Calculated properties

HSE12 run on Ag2TeCl6 in R-3 finished: computed band-gap energy = 3.77 eV
r2SCAN meta-GGA run on HfTiLi2 in P4mm, on the lattice of HfTiAg2 finished: average distance from each atom to its closest neighbor = 2.798 Å, average distance from the Li site to the atoms in its nearest-neighbour shell = 2.957 Å
DFT (PBEsol) run on MgCd3Hg2Se6 in P3m1 (remark: without LO-TO splitting) finished: top zone-centre optical mode = 287 1/cm
DFT (PBEsol) run on YScIn2N4 in R-3m finished: unit-cell parameter a = 3.327 Å, c lattice constant = 31.51 Å, density ρ = 6.919 g/cc, average distance from each atom to its closest neighbor = 2.315 Å, smallest first-neighbour distance of scandium = 2.269 Å, longest Sc–neighbour distance in the first coordination sphere = 2.269 Å
DFT (PBEsol) run on tetragonal Ni4AuGa3 intermetallic in P4/mmm, No. 123 finished: computed band-gap energy = 0.00 eV
DFT (PBEsol) run on NiAs-type CuSn, -1% biaxial strain in the (0001) plane (remark: without LO-TO splitting) finished: top zone-centre optical mode = 231 1/cm
DFT-LDA run on tetragonal zirconium telluride (ZrTe) in P4/nmm, No. 129, +1.2% biaxial strain in the (001) plane finished: minimum optical phonon frequency ω_min at the Γ point (imaginary modes negative) = 60.22 1/cm
r2SCAN meta-GGA run on orthorhombic BaYZn4 intermetallic in Immm, No. 71, on the lattice of CaYZn4 (remark: without LO-TO splitting) finished: top zone-centre optical mode = 196 1/cm
HSE06 hybrid DFT run on Au2SnSb in R-3m, +1.5% biaxial strain in the (11-20) plane, other dimensions held (remark: without LO-TO splitting) finished: top zone-centre optical mode = 108 1/cm
r²SCAN+D3(BJ) run on orthorhombic O2S in Pmc2_1, No. 26 finished: average volume per atom = 13.6 Å³ per atom [lab value: O2S (Aea2): volume 18.45 Å³/atom (143 K, diffraction)]
r2SCAN meta-GGA run on orthorhombic AgSSeY in Cmm2, No. 35 (remark: without LO-TO splitting) finished: top zone-centre optical mode = 296 1/cm
SevenNet-l3i5 (machine-learned potential) run on rhombohedral lutetium lanthanum oxide (LuLaO2) in R-3m, No. 166 finished: minimum optical phonon frequency ω_min at the Γ point (imaginary modes negative) = 54.69 1/cm
r2SCAN meta-GGA run on orthorhombic ordered Sr0.5Ca0.5Y2Ag2Au in Imm2, No. 44 finished: density ρ = 7.385 g/cc, average distance from each atom to its closest neighbor = 3.091 Å, unit-cell parameter a = 5.150 Å, b-axis lattice constant = 5.158 Å, c lattice constant = 22.15 Å, average nearest-neighbor distance around Ca (CN = 14) = 3.475 Å
r²SCAN+D3(BJ)-ATM run on trigonal Ga3Ge3SSb3Se2 in P31m, No. 157 finished: average volume per atom = 27.0 Å³ per atom
HSE06 hybrid DFT run on tetragonal Y3PdZn2 intermetallic in P4/mmm, No. 123 (remark: without LO-TO splitting) finished: top zone-centre optical mode = 171 1/cm
DFT (PBEsol) run on cubic MgYAuGa intermetallic in F-43m, No. 216 finished: average volume per atom = 19.8 Å³ per atom
PBEsol+D3 run on zincblende MgTe finished: computed band-gap energy = 2.42 eV [lab value: band gap 3.5 eV (quoted in the Experimental column of Table 1)]
sX-LDA run on monoclinic HfS2Se2Sn in Cm, No. 8, -4.5% uniaxial strain along [001] finished: computed band-gap energy = 0.00 eV
rSCAN run on monoclinic AsBiSe2Zr2 in Cm, No. 8 (remark: doubtful: it includes the strain energy of another functional's geometry) finished: mixing energy relative to ZrAsSe and ZrBiSe in the Immm structure = -15.95 meV/atom
r²SCAN+SOC run on monoclinic Ba3Rh6Zn2Cd intermetallic in C2/m, No. 12 finished: density of states N(E) averaged over approximately E_F ± 0.4 eV = 0.689 states/eV per atom
DFT (PBEsol) run on tetragonal ordered Cd0.75Hg0.25TlCl in I-42m, No. 121, +1.2% biaxial strain in the (001) plane finished: elastic strain energy = 1.147 meV/atom, average in-plane stress (tensile positive) = 0.524 GPa
DFT-LDA run on monoclinic PdAuZn intermetallic in Cm, No. 8, -2.25% biaxial strain in the (001) plane finished: density of states N(E) averaged over approximately E_F ± 0.2 eV = 0.247 states/eV per atom, elastic strain energy = 11.79 meV/atom, average in-plane stress (tensile positive) = -5.970 GPa
HSE06 hybrid DFT run on hexagonal zirconium niobium vanadium nitride (ZrNbVN3) in P6_322, No. 182 finished: computed band-gap energy = 0.00 eV
LAK run on tetragonal NbRu intermetallic in P4/nmm, No. 129 finished: density of states N(E) averaged over approximately E_F ± 0.2 eV = 0.792 states/eV per atom, ⟨v_F⟩ = 3.552 10⁵ m/s